compound, symmetry, case, functional, calculated VBM–CBM gap [eV], lab value
ZrS2, -, "two-dimensional (2D) nanosheet, in-plane strain: -1%, biaxial", HSE06@PBE, 2.07, -
MgCdS2, "R3m, no. 160", "(10-10) biaxial strain, ε = -3%", DFT (PBE), 1.89, -
CdHg5Te6, "C2, no. 5", -, HSE06@PBE, 0.93, -
Mg2SiGeN4, "Pc, no. 7", +1.5% biaxial (010) strain at constant perpendicular cell length, DFT (r2SCAN), 3.80, -
WMoS4, "R3m, no. 160", -, DFT-LDA, 0.76, "Mo0.5W0.5S2 (R3m): optical gap = 1.87 eV (nanostructure, 1 layer, 295 K, reflectance contrast)"
RbKAs2F12, P-1, -1.6% biaxial strain in the (001) plane, DFT (PBEsol), 5.38, -
AuHg, "P63/mmc, no. 194", lattice parameters set to AuSn values, DFT (PBEsol), 0.00, -
Li5HfNAs2, P4/mmm, -, DFT (PBEsol), 0.00, -
CdMg4S5, "R3m, no. 160", -, WC, 2.18, -
Mg2Zn4Se3Te3, "P3m1, no. 156", -, DFT (PBEsol), 0.66, -
cubic perovskite YAlO3, -, P = 5 GPa, HSE06@PBE, 4.75, -
Ba2ZrSnO6, "P4/mmm, no. 123", "(001) biaxial strain, ε = +1.2%", DFT-LDA, 2.04, "unstrained BaZr0.5Sn0.5O3 (alloy, Pm-3m): band gap = 4.2 eV (UV-vis diffuse reflectance at room temperature)"
InAlN2, "P3m1, no. 156", "(0001) biaxial strain, ε = +1.6%", WC, 1.05, "Al0.5In0.5N (alloy, wurtzite, P63mc): optical gap = 2.56 eV (film, sputtered on sapphire, degenerate n-type 10^20-10^21 cm-3, Burstein-Moss shifted)"
Mo2Se3Te, "P3m1, no. 156", -, GW (G0W0@PBE), 0.98, "Mo2Se3Te (alloy, P63/mmc): optical gap = 1.42 eV (1 layer, photoluminescence peak)"
PtLi3Sn4, "P2/m, no. 10", -, rVV10, 0.00, -
VTi2GeSi5, "I4mm, no. 107", -, DFT (PBEsol), 0.00, -